Computed values

DSH run on spinel nickel germanate finished: calculated largest spacing between adjacent energy levels near the Fermi level = 4.358 eV, calculated E_gap (HOMO-LUMO) = 4.358 eV, maximum atom-resolved spin moment = 1.827 μ_B [experiment: ordered moment = 2.2 μB (spinel, for Ni, neutron diffraction)]
M11 run on chalcopyrite AIS finished: calculated largest spacing between adjacent energy levels near the Fermi level = 6.080 eV, calculated E_gap (HOMO-LUMO) = 6.080 eV [experiment: band gap = 1.87 eV (300 K)]